hafnium titanium silicide HfTiSi2 (space group #26)
functional: PBE
lattice parameter a: 3.719 angstrom
unit cell dimension b: 5.142 angstrom
c lattice constant: 6.749 angstrom
density: 7.270 g/cm^3
⟨d_NN⟩: 2.538 angstrom
shortest interatomic distance d_min: 2.433 angstrom

Ni2In3 intermetallic (space group #164)
functional: PBEsol
lattice parameter a: 4.347 angstrom
c lattice constant: 5.278 angstrom
density: 8.879 g/cm^3
⟨d_NN⟩: 2.613 angstrom
shortest interatomic distance d_min: 2.612 angstrom
expt.: a = 4.39, c = 5.3 Å (δ', D5_13)

PdCu7 intermetallic (space group #47), Cd replacing Cu (Cd_Cu) (site 4 of 4), doped with 3.57% cadmium
functional: LDA
lattice parameter a: 2.610 angstrom
unit cell dimension b: 5.149 angstrom
c lattice constant: 6.934 angstrom
average bond length at the dopant site (12 nearest neighbors): 2.631 angstrom
ΔV_atom/V_atom: 1.985 %

PdAu2 (space group I4/mmm)
functional: PBE
lattice parameter a: 2.935 angstrom
c lattice constant: 11.85 angstrom
density: 16.28 g/cm^3
⟨d_NN⟩: 2.836 angstrom
shortest interatomic distance d_min: 2.836 angstrom

lanthanum yttrium oxide LaY3O6 (space group #156)
functional: r2SCAN
lattice parameter a: 3.730 angstrom
c lattice constant: 11.83 angstrom

magnesium zinc oxide Mg3Zn5O8 (space group #8), Al replacing Zn (Al_Zn) (site 2 of 4), sublattice concentration 1/10
functional: r2SCAN
lattice parameter a: 10.34 angstrom
unit cell dimension b: 6.506 angstrom
c lattice constant: 5.624 angstrom
average bond length at the dopant site (4 nearest neighbors): 1.796 angstrom
ΔV_atom/V_atom: 0.094 %

zirconium titanium niobium nitride ZrTiNbN3 (space group #156)
functional: PBEsol
lattice parameter a: 3.097 angstrom
c lattice constant: 7.598 angstrom
density: 7.208 g/cm^3
⟨d_NN⟩: 2.170 angstrom
shortest interatomic distance d_min: 2.121 angstrom

HfS3 (hafnium trisulfide) (space group #11), biaxially strained by +1.5% in the (001) plane
functional: PBE+D3(BJ)
lattice parameter a: 5.121 angstrom
unit cell dimension b: 3.626 angstrom
c lattice constant: 8.805 angstrom
expt.: HfS3 (monoclinic ZrSe3-type, P21/m): a = 5.114, b = 3.608, c = 8.974 Å (powder XRD, on the paper's own axes)

Si4Ge3Sn (space group #160), Bi replacing Sn (Bi_Sn), sublattice concentration 1/4
functional: PBE
lattice parameter a: 4.067 angstrom
c lattice constant: 39.87 angstrom
average bond length at the dopant site (4 nearest neighbors): 2.700 angstrom
ΔV_atom/V_atom: 1.367 %

Si (space group P1)
functional: r2SCAN
lattice parameter a: 9.023 angstrom
unit cell dimension b: 9.008 angstrom
c lattice constant: 9.968 angstrom

BaTiO3 (barium titanium oxide) (space group #221)
functional: LDA
lattice parameter a: 3.939 angstrom
density: 6.333 g/cm^3
⟨d_NN⟩: 2.133 angstrom
average distance between Ba and its 12 nearest neighbours: 2.786 angstrom
expt.: a = 4 Å (cubic perovskite), density 6.017 g/cm³ (cubic, above 393 K)

hafnium zirconium titanium nitride HfZr2TiN4 (space group #160)
functional: PBE
lattice parameter a: 3.189 angstrom
c lattice constant: 31.11 angstrom

GeSn3 (space group R3m)
functional: PBEsol
lattice parameter a: 4.480 angstrom
c lattice constant: 21.95 angstrom
density: 5.599 g/cm^3
⟨d_NN⟩: 2.698 angstrom
average distance between Sn and its 4 nearest neighbours: 2.763 angstrom

C15 HfW2, Sc replacing Hf (Sc_Hf), sublattice concentration 1/8
functional: r2SCAN
lattice parameter a: 7.590 angstrom
average bond length at the dopant site (16 nearest neighbors): 3.185 angstrom
ΔV_atom/V_atom: 0.117 %

SiGe (space group #156), B replacing Si (B_Si) (site 1 of 3), sublattice concentration 1/12
functional: PBE
lattice parameter a: 3.919 angstrom
c lattice constant: 9.612 angstrom
average bond length at the dopant site (4 nearest neighbors): 2.143 angstrom
ΔV_atom/V_atom: -3.502 %

SbSeI (antimony selenoiodide) (space group #62), Bi replacing Se (Bi_Se), sublattice concentration 1/8
functional: PBE+D3(BJ)
lattice parameter a: 8.701 angstrom
unit cell dimension b: 4.129 angstrom
c lattice constant: 10.48 angstrom
average bond length at the dopant site (3 nearest neighbors): 3.017 angstrom
ΔV_atom/V_atom: 1.906 %

InP (indium(III) phosphide)
functional: r2SCAN
lattice parameter a: 5.907 angstrom
expt.: a = 5.869 Å (zincblende, table headed low temperature)

potassium magnesium antimonide KMgSb (space group #186), Te replacing Sb (Te_Sb), sublattice concentration 1/8
functional: PBEsol
lattice parameter a: 4.799 angstrom
c lattice constant: 11.77 angstrom
average bond length at the dopant site (3 nearest neighbors): 2.878 angstrom
ΔV_atom/V_atom: 0.893 %

Ti2Pt2GeSi (space group Pmn21), Al substituting for Si, 1 in 4
functional: r2SCAN
lattice parameter a: 3.847 angstrom
unit cell dimension b: 6.396 angstrom
c lattice constant: 7.462 angstrom
average bond length at the dopant site (9 nearest neighbors): 2.627 angstrom
ΔV_atom/V_atom: 0.687 %

Ti2NbCN2 (space group #44)
functional: r2SCAN
lattice parameter a: 3.063 angstrom
unit cell dimension b: 4.309 angstrom
c lattice constant: 9.240 angstrom
density: 6.226 g/cm^3
⟨d_NN⟩: 2.126 angstrom
shortest interatomic distance d_min: 2.091 angstrom

δ-MoN (space group P63mc), S substituting for N (site 2 of 2), 1 in 16
functional: PBEsol
lattice parameter a: 5.729 angstrom
c lattice constant: 5.686 angstrom
average bond length at the dopant site (6 nearest neighbors): 2.349 angstrom
ΔV_atom/V_atom: 2.610 %

NbWGe2Si2 (space group Amm2)
functional: PBE
lattice parameter a: 4.688 angstrom
unit cell dimension b: 4.690 angstrom
c lattice constant: 8.218 angstrom
density: 8.789 g/cm^3
⟨d_NN⟩: 2.693 angstrom
shortest interatomic distance d_min: 2.690 angstrom

Ga2BP3 (space group #9)
functional: LDA
lattice parameter a: 6.213 angstrom
unit cell dimension b: 10.84 angstrom
c lattice constant: 6.155 angstrom

Mg17La2 intermetallic (space group #194), Cd replacing Mg (Cd_Mg) (12-fold site), sublattice concentration 1/34
functional: PBE
lattice parameter a: 10.34 angstrom
c lattice constant: 10.13 angstrom
average bond length at the dopant site (12 nearest neighbors): 3.228 angstrom
ΔV_atom/V_atom: -0.451 %